Computed values

When HfCrSi2C4 in P3m1 (keeping the HfTaSi2C4 lattice) is calculated with DFT-HSE06, the calculated energy band gap is 1.13 eV.
When RbAgO2 in Cmcm is calculated with DFT-r2SCAN, the V/N is 21.2 Å³/atom.
When TiNbVW in F-43m (under 1.5 GPa) is calculated with DFT-HSE06, the lowest optical-branch frequency at the BZ center (negative for an imaginary mode) is 147.5 cm-1.
We ran rVV10 on Sn4Te3S2Se3 in Cm and found that its S–neighbour distance averaged over the 3 closest atoms is 2.692 angstrom and its Te–neighbour distance averaged over the 3 closest atoms is 2.984 angstrom.
We ran DFT-PBEsol on MgCd5Te6 in C222 and found that its lowest optical-branch frequency at the BZ center (negative for an imaginary mode) is 33.77 cm-1.
When YScInN3 in P2/m is calculated with DFT-PBEsol, the calculated minimum direct band gap is 1.245 eV.
We ran DFT-r2SCAN on PdCuIn2 in P4/mmm and found that its mass per unit volume is 9.710 g/cc, its avg. NN distance r_NN is 2.806 angstrom, its lattice parameter along the a axis is 3.308 angstrom, its c-axis lattice parameter is 6.244 angstrom and its ⟨d⟩ from the Cu site to its 8 NNs is 2.799 angstrom.
We ran DFT-HSE06 on TiMo5Al2C4 in P3m1 (keeping the TiNb5Al2C4 lattice) and found that its average DOS within approximately ±0.4 eV of the Fermi level is 0.560 states/eV per atom.
When MoPt2 in Immm ([100] axis strained uniaxially by -0.5%) is calculated with DFT-HSE06, the V/N is 14.9 Å³/atom. Experimentally, unstrained MoPt2 (Immm) has a volume of 14.77 Å³/atom (diffraction).
When CaS3 in Aea2 (-2.25% isotropic strain within the (001) plane) is calculated with DFT-PBEsol, the lowest optical-branch frequency at the BZ center (negative for an imaginary mode) is 45.22 cm-1.
When Fe3CoPd2 in P4/mmm is calculated with LDA+SOC, the average DOS within approximately ±0.2 eV of the Fermi level is 0.965 states/eV per atom, the maximum local spin moment is 2.821 μB and the largest magnitude of the atomic orbital moment μ_L is 0.079 μB.
We ran TPSS on Mo2GaC in P-6m2 and found that its V/N is 13.0 Å³/atom.
When Hf2Zr2S3Se5 in P3m1 (+1.5% isotropic strain within the (0001) plane) is calculated with HSE06+D3(BJ), the calculated minimum direct band gap is 1.686 eV, the strain energy per atom is 5.002 meV/atom and the ⟨σ_∥⟩ (tension positive) is 2.287 GPa.
When ScTaO4 in C2/c (-3.6% isotropic strain within the (001) plane) is calculated with M08-SO, the calculated energy band gap is 8.57 eV.
We ran mBEEF on Sc2InS in R3m (remark: doubtful) and found that its mean magnitude of the group velocity on the Fermi surface is 3.614 10⁵ m/s.
When Rh3Pt in I4/mmm is calculated with PET-MAD-S 1.6 (machine-learned potential), the V/N is 14.1 Å³/atom.
We ran SCAN on Ca6Al3GaAs8 in P1 (remark: doubtful: it includes the strain energy of another functional's geometry) and found that its formation energy from the elements is -1.07 eV per atom.
We ran DFT (LDA) on ZnCd3Te4 in P-43m and found that its V/N is 31.9 Å³/atom.
When Sr2ScAlO6 in Fm-3m is calculated with TM, the V/N is 12.3 Å³/atom.
We ran MACE-MPA-0 (machine-learned potential) on Cd4Zn3S6Se in R3m (under 1 GPa) and found that its V/N is 23.7 Å³/atom.
We ran DFT-PBEsol on NaAuO2 in C2/m and found that its formation energy from the elements is -0.82 eV per atom.
When AgZnInS3 in Cm (on the lattice of AgCdInS3) is calculated with PET-OMat-S (machine-learned potential) (remark: without LO-TO splitting), the highest phonon wavenumber at q = 0 (without LO–TO splitting) is 295 cm-1.
We ran PET-OMat-S (machine-learned potential) on PtAuIn2 in P-3m1 and found that its formation energy from the elements is -0.40 eV per atom.
When zinc-blende BN (-0.5% isotropic strain within the (111) plane) is calculated with DD-RSH-CAM, the calculated energy band gap is 6.68 eV. Experimentally, unstrained BN (zincblende, F-43m) has a band gap of 6.4 eV (300 K).